{"formula": "Li3AgF6", "sg": "R3", "xc": "r²SCAN", "cell volume per atom [A^3/atom]": 10}
{"formula": "Cs2HgSe2", "sg": "Pbam", "xc": "r2SCAN+rVV10", "calculated electronic band gap [eV]": 2.3, "measured": "optical gap = 3.0 eV (at an unstated temperature, by diffuse reflectance, on a powder)"}
{"formula": "Bi2Ca5Te2S6", "sg": "P-3m1, no. 164", "xc": "r2SCAN+rVV10", "E_form [eV per atom]": -1.7}
{"formula": "xonotlite (Ca6Si6O19H2)", "sg": "P-1, no. 2", "xc": "r²SCAN", "cell volume per atom [A^3/atom]": 13}
{"formula": "CaBa2B6O12", "sg": "R-3, no. 148", "xc": "r²SCAN", "calculated Eg^dir [eV]": 6.05}
{"formula": "CaAl2O4", "sg": "P63", "xc": "HSE", "calculated Eg^dir [eV]": 5.99}
{"formula": "CaCu5-type Cu5Y", "sg": "P6/mmm, no. 191", "xc": "r²SCAN", "total magnetic moment per atom [μ_B/atom]": 0.0}
{"formula": "Fe3Co4", "sg": "I4/mmm", "case": "(110) surface", "xc": "r²SCAN", "workfunction [eV]": 4.9}
{"formula": "Ti3Zr", "sg": "P6_3/mmc, no. 194", "xc": "r²SCAN", "cell volume per atom [A^3/atom]": 19}
{"formula": "V4Zn2O9", "sg": "P-1, no. 2", "case": "double counting: fixed, bands: r2scan, kelvin: 600", "xc": "r2SCAN+DMFT at 600 K with a fixed double counting, paramagnetic", "paramagnetic DMFT band gap [eV]": 0.0, "largest long-time local moment (z component, paramagnetic DMFT) [Bohr magnetons]": 1.63, "largest instantaneous local magnetic moment along one axis from DMFT [Bohr magnetons]": 2.01}
{"formula": "lithium hexahydroxostannate", "sg": "P-31m, no. 162", "xc": "r²SCAN", "shear elastic modulus [GPa]": 25, "E [GPa]": 62}
{"formula": "PdVTi2", "sg": "Fm-3m, no. 225", "xc": "r²SCAN", "shear elastic modulus [GPa]": 53, "E [GPa]": 141}